When MgZnHg4S2Se4 (Cm) (on the lattice of ZnCdHg4S2Se4) is calculated with HSE06 hybrid DFT, the computed band-gap energy is 1.0 eV.
When Ge2H2Cl4 (P21/c) is calculated with HISS, the computed band-gap energy is 6.1 eV.
We ran DFT (PBEsol) on Ba4SO3 (P-43m) and found that its computed band-gap energy is 2.3 eV.
When Hf3CrN4 (R-3m) is calculated with HSE06 hybrid DFT, the computed band-gap energy is 0.0 eV.
When PuO (R-3m) (+2.4% uniaxial strain along [1-100], other dimensions held) is calculated with r2SCAN meta-GGA (remark: doubtful: so small a gap may close between the k-points), the computed band-gap energy is 0.1 eV.
We ran DD-RSH-CAM on K2PbMnV2O8 (P-3m1) and found that its computed band-gap energy is 6.0 eV.
When Pd4B (R-3m) is calculated with DFT (PBEsol), the computed band-gap energy is 0.0 eV.
As measured, MgZnO2 (alloy, P63mc) has a band gap of 4.5 eV (film). We ran r2SCAN+rVV10 on MgZnO2 (Cm) (biaxial ε_∥ = -0.8%, (001) plane) and found that its computed band-gap energy is 2.3 eV.
When VNbMoRu3 (P4mm) is calculated with DFT (PBEsol), the computed band-gap energy is 0.0 eV.
We ran LC-ωPBE on ZnBe2S3 (Cc) and found that its computed band-gap energy is 8.9 eV.
When Ge3Si (P21/m) (biaxial ε_∥ = +2%, (001) plane) is calculated with WC, the computed band-gap energy is 0.0 eV.
When C2N2O3 (Pnma) is calculated with GW (G₀W₀@r2SCAN), the computed band-gap energy is 6.4 eV.
We ran GW (G₀W₀@PBE) on Pb5SO8 (P21/c) and found that its computed band-gap energy is 3.1 eV.
We ran HSE06 hybrid DFT on Ag2CaGe (Fm-3m) and found that its computed band-gap energy is 0.0 eV.
We ran HSE06 hybrid DFT on InGaTe3 (P61) and found that its computed band-gap energy is 1.5 eV.
When C6H4F4Br2P2 (P-1) (at 4.5 GPa) is calculated with HSE06+D3, the computed band-gap energy is 3.1 eV.